## C1 N1 Ta2 in P-6m2
r2SCAN results
computed bandgap energy: 0.00 eV

## zinc blende hafnium monocarbide
GW (G₀W₀@LDA) results
remark: doubtful: the step to a band edge, which was taken from another method's bands, may not hold here
computed bandgap energy: 0.70 eV

## NaInO2 (sodium indate) in R-3m, (0001) plane strained biaxially by +2.4%, remaining dimensions unchanged
HSE06@PBE results
computed bandgap energy: 3.01 eV
expt.: unstrained NaInO2 (rhombohedral delafossite, R-3m): band gap = 3.9 eV (powder, diffuse reflectance spectroscopy)

## wurtzite silicon carbide, uniaxial ε_[0001] = -1.5%, ε⊥ = 0
HSE06@PBE results
computed bandgap energy: 3.27 eV
expt.: unstrained SiC (2H, P63mc): band gap = 3.2 eV

## Ge1 Ni4 O8 Ti1 in F-43m, (111) in-plane biaxial strain of +0.75%
PBEsol results
computed bandgap energy: 0.47 eV

## cubic perovskite cesium calcium fluoride
HSE03 results
computed bandgap energy: 8.94 eV

## In2PSb in R3m, at 6 GPa
PBEsol results
computed bandgap energy: 0.00 eV

## Sn1 Te3 Zn2 in P3m1, P = 2 GPa
r2SCAN+D3(BJ) results
computed bandgap energy: 0.43 eV

## In2O3 in R-3, +1.8% shear strain between [0001] and [11-20]
HSE06@PBE results
computed bandgap energy: 2.62 eV
expt.: unstrained In2O3 (Ia-3): optical gap = 3.7 eV

## tetragonal BTO in P4mm, +1.2% strain applied along the [001] axis
r2SCAN results
computed bandgap energy: 2.13 eV
expt.: unstrained BaTiO3 (P4mm): band gap = 3.1 eV (bulk)

## beta-GaS in P63/mmc, -2.25% biaxial strain in the (0001) plane, other dimensions held
HSE06@PBE results
computed bandgap energy: 2.34 eV
expt.: unstrained GaS (P63/mmc): band gap = 2.5 eV

## ordered W0.5Mo0.5O3 in P4mm, uniaxial ε_[100] = +1.6%, ε⊥ = 0
HSEsol results
computed bandgap energy: 1.11 eV

## RhSn in P213, -0.5% uniaxial strain along [110]
r2SCAN results
computed bandgap energy: 0.00 eV

## Al2 Co1 Cu1 in P3m1
PBE results
computed bandgap energy: 0.00 eV

## CsAlO2 (cesium aluminate) in Fd-3m, (001) in-plane biaxial strain of -1%
HSE06@PBE results
computed bandgap energy: 6.27 eV

## ordered Hf0.5Ti0.5Si in P21/m, (001) in-plane biaxial strain of -1.2%
r2SCAN results
computed bandgap energy: 0.00 eV

## Ge3Zn5O8 in Pm
HSE06@PBE results
computed bandgap energy: 2.40 eV

## Se1 Te5 Zn6 in P3m1
PBEsol results
computed bandgap energy: 0.67 eV

## C1 N1 Nb2 in I4/mmm
r2SCAN+rVV10 results
computed bandgap energy: 0.00 eV

## As1 B3 Ga3 N5 in P3m1
optB88-vdW results
computed bandgap energy: 0.00 eV

## γ-TiH in P42/mmc, +2.4% biaxial strain in the (001) plane
PBEsol results
computed bandgap energy: 0.00 eV

## C11b TaNi2, (100) in-plane biaxial strain of +0.75%
PBE results
computed bandgap energy: 0.00 eV

## Se4 Ta1 W1 in P-6m2
rSCAN results
computed bandgap energy: 0.00 eV

## CrNbO4 (chromium niobate) in I-4m2, (001) in-plane biaxial strain of +3%
revTPSS results
computed bandgap energy: 0.18 eV
expt.: unstrained CrNbO4 (alloy, P42/mnm): band gap = 2.39 eV (UV-vis diffuse reflectance)

## ZrGeO4 (zirconium germanate) in Pmn21
r2SCAN results
computed bandgap energy: 2.60 eV

## B20 osmium monosilicide
GW (G₀W₀@PBE) results
computed bandgap energy: 0.83 eV
expt.: band gap = 0.34 eV (cubic FeSi type, 300 K)

## rock salt boron nitride
HSEsol results
computed bandgap energy: 2.22 eV
expt.: BN (phase not stated): band gap = 6.4 eV (300 K, indirect)

## Ni1 Si2 Ti1 in P4/mmm, +2% strain applied along the [001] axis
PBEsol results
computed bandgap energy: 0.00 eV

## L10 MnGa in P4/mmm, at 9 GPa
r2SCAN results
computed bandgap energy: 0.00 eV

## Cs1 Lu1 S2 in R-3m
PBE0@PBE results
computed bandgap energy: 3.70 eV

## NaKCl2 in R-3m
HSE06@PBE results
computed bandgap energy: 6.22 eV

## Ba6 Ga1 N5 in P63/mcm
PBE results
computed bandgap energy: 0.00 eV